DFT results

With DFT (r2SCAN), we obtain for C3 Dy6 S2 [No. 12] a formation energy of -1.26 eV per atom.
With DD-RSH-CAM with spin-orbit coupling, we obtain for LiNbO3-type zinc metastannate a calculated band gap of 4.44 eV. Measurements on it find a band gap of 3.4 eV.
With DFT (r2SCAN), we obtain for barium fluoroberyllate (BaBeF$_4$) [No. 62] a density of 4.49 g/cm³, an energy above competing phases of -98 meV/atom and a cohesive energy of 5.50 eV/atom.
Calculations on ordered NiGe$_{0.125}$Si$_{0.875}$ [No. 2] with DFT (r2SCAN) (remark: 22% if the elements aren't told apart) yield a share of the equilibrium shape on its main form of face of 12.4 %.
Calculations on Mg2VN3 [Cmc21] with evGW0 from r2SCAN yield a least direct gap by evGW0 of 4.05 eV.
Calculations on Nb2BeSi [Amm2] with DFT (r2SCAN) yield a bulk modulus of 194 GPa.
Calculations on a Ca2 Ge5 Rh3(101) slab [No. 72] with DFT (r2SCAN) yield a work function of 4.04 eV.
Calculations on an Au3 Sb1(012) slab [No. 59] with DFT (r2SCAN) yield a surface energy of 0.47 J/m².
Calculations on a Li1 Na3 O5 W1(001) slab [No. 2] with DFT (r2SCAN) yield a surface energy of 0.59 J/m².
Calculations on Al2 Be1 N4 Si1 [No. 121] with DFT (r2SCAN) yield a calculated band gap of 4.04 eV.
Calculations on ZnWO4 [P2/c] with hybrid DFT (HSE06) yield a calculated least direct gap of 4.43 eV and a calculated band gap with spin-orbit coupling of 4.40 eV.
Calculations on RuSb16Si16Te47 [P1] with r2SCAN+rVV10 yield a formation energy of -0.11 eV per atom.
Calculations on ferroelectric orthorhombic zirconium dioxide with DFT (r2SCAN) yield a volume of 11.4 Å³ per atom. Measurements on it find a volume of 11.28 Å³/atom (diffraction).
With HSE06+D3, we obtain for As1 O56 Se7 Te16 [No. 8] a magnetic moment of 0.00 μB per atom.
With DFT (r2SCAN), we obtain for Hf3 Pd1 Tc2 [No. 123] a shear modulus of 83 GPa and a Young's modulus of 217 GPa.
With DFT (r2SCAN), we obtain for an In1 Ir1(010) slab [No. 12] a work function of 4.76 eV.